Simulation summary

Within PBE+U, LiNiOF (P4/nmm, no. 129) is found to have a maximum spin magnetic moment on a single atom of 1.800 μB.
Within PBE, ScInGaAlN<sub>4</sub> (P1, no. 1) (P1-ordered, unlike-pair fraction 56%) is found to have a ΔE<sub>f</sub> of -0.8 eV/atom.
ordered Cs<sub>0.5</sub>Rb<sub>0.5</sub>Cl (P4/mmm, no. 123) was studied in PBE, where its arithmetic mean of the Voigt and Reuss shear moduli equals 7.59 GPa, its Young's modulus (Voigt–Reuss–Hill average) equals 19.59 GPa, its C<sub>11</sub> equals 35.71 GPa, its C<sub>12</sub> equals 5.16 GPa and its C<sub>13</sub> equals 5.50 GPa.
GaAl<sub>5</sub>Sb<sub>3</sub>As<sub>3</sub> (P3m1, no. 156) was studied in r2SCAN (remark: doubtful: the gap is so narrow that the bands may be inverted), where its harmonic mean of the directional hole effective masses equals 0.218 m0.
Within SCC-DFTB (tight binding), Si is found to have a mean atomic volume of 20 A^3/atom. When it is measured, the volume is 20.02 Å³/atom (diffraction).
Within PBE, TiTaGeSi<sub>3</sub> (C2, no. 5) (-2.4% equibiaxial strain in (100)) is found to have a longest Si–neighbour distance in the first coordination sphere of 3.299 Å and an ε<sub>zz</sub> (z normal to the (100) plane) of 1.084 %.
Zr<sub>2</sub>CrSi<sub>6</sub> (C222, no. 21) (-3.6% biaxial strain in (100), no Poisson relaxation) was studied in MACE-MPA-0 (machine-learned potential), where its E(ε) − E(0) equals 55.76 meV atom⁻¹ and its average of the two in-plane principal stresses (tension taken as positive) equals -18.21 GPa.
Within SevenNet-l3i5 (machine-learned potential), Sc2Fe2N3Cl3 (P-6m2) (remark: not the ground state) is found to have a lowest optical-branch frequency at the BZ center (negative for an imaginary mode) of -227.8 cm-1.
Within MACE-MPA-0 (machine-learned potential), Li<sub>2</sub>HgSi<sub>2</sub>O<sub>6</sub> (R-3, no. 148) is found to have a mean atomic volume of 14 A^3/atom.
trigonal Se (P3<sub>2</sub>21, no. 154) (under 6 GPa pressure) was studied in GLLB-SC, where its calculated E<sub>g</sub> (direct) equals 0.569 eV. In experiments on Se (P3221) at ambient pressure, the smallest direct gap is 1.95 eV (at an unstated temperature).
Within PET-OMat-S (machine-learned potential), Ni<sub>3</sub>Sn<sub>2</sub>Sb<sub>2</sub> (Cm, no. 8) is found to have an arithmetic mean of the Voigt and Reuss shear moduli of 41.61 GPa and a Young's modulus (Voigt–Reuss–Hill average) of 109.4 GPa.
Within r2SCAN, Li<sub>2</sub>Co<sub>3</sub>Ni<sub>3</sub>C<sub>2</sub> (P-4m2, no. 115) is found to have a total magnetic moment per atom of 0.5 μ_B/atom.